Simulation summary

HSE06@PBE run on ordered Ga0.5In0.5N (R-3m, #166), (0001)-plane biaxial strain: -2.4% finished: calculated E_gap = 1.81 eV; vs measured: Ga0.5In0.5N (alloy, wurtzite, P63mc): band gap = 1.75 eV (film, 295 K, optical absorption)